{"compound": "HfZnIn2", "space_group": "C2/m", "method": "SOGGA", "cell volume per atom [Å3/atom]": 19.1}
{"compound": "molybdenum monocarbide", "space_group": "Cmcm", "system": "pressurized to 4 GPa", "expt.": "MoC (NaCl type, Fm-3m) at ambient pressure: band gap 0 eV (a metal, no gap)", "method": "HSE12", "calculated energy band gap [eV]": 0.00}
{"compound": "cerium oxytelluride", "space_group": "P-3m1", "method": "PBEsol", "remark": "without LO-TO splitting", "top zone-centre optical mode [cm-1]": 351}
{"compound": "wurtzite zinc telluride", "space_group": "P63mc", "expt.": "ZnTe (P63mc): band gap 2.3 eV (nanostructure, micro-photoluminescence of single nanowires at room temperature)", "method": "evGW0@PBEsol", "calculated Eg (direct) [eV]": 2.342}
{"compound": "Ti4N", "space_group": "Cmmm", "method": "RPA@r²SCAN", "formation energy [eV atom⁻¹]": -0.77}
{"compound": "GaAl2As3", "space_group": "P3m1", "system": "(11-20) plane strained biaxially by +1.6%", "method": "PET-OMat-S (machine-learned potential)", "cell volume per atom [Å3/atom]": 24.2}
{"compound": "magnesium selenide", "space_group": "P42/mnm", "system": "(100) plane strained biaxially by +1.6%, remaining dimensions unchanged", "expt.": "unstrained MgSe (zinc blende, F-43m): band gap 4.05 eV (300 K)", "method": "M06", "calculated Eg (direct) [eV]": 4.238}
{"compound": "KBC", "space_group": "P63/mmc", "method": "r2SCAN", "formation energy [eV atom⁻¹]": 0.12}
{"compound": "Al2BAs3", "space_group": "I-4m2", "system": "(001) plane strained biaxially by +1.5%, remaining dimensions unchanged", "method": "PBEsol", "E(ε) − E(0) [meV per atom]": 5.014, "average of the two in-plane principal stresses (tension taken as positive) [GPa]": 2.657}
{"compound": "LaY3Pd4O10", "space_group": "Pm", "system": "+2.4% biaxial strain in the (001) plane, other dimensions held", "method": "PBEsol", "E(ε) − E(0) [meV per atom]": 15.99, "average of the two in-plane principal stresses (tension taken as positive) [GPa]": 7.965}
{"compound": "K2NaNbO4", "space_group": "I-4", "method": "PBEsol", "lowest q = 0 optical phonon frequency ν_opt (minus sign if imaginary) [cm-1]": 84.73, "mean clamped-ion dielectric constant": 2.652, "orientationally averaged refractive index in the long-wavelength limit": 1.629, "signed birefringence (nε − nω)": -0.017}
{"compound": "Li4Ag3AuS4", "space_group": "C2/m", "method": "EV93", "effective mass of electrons [m_0]": 0.66}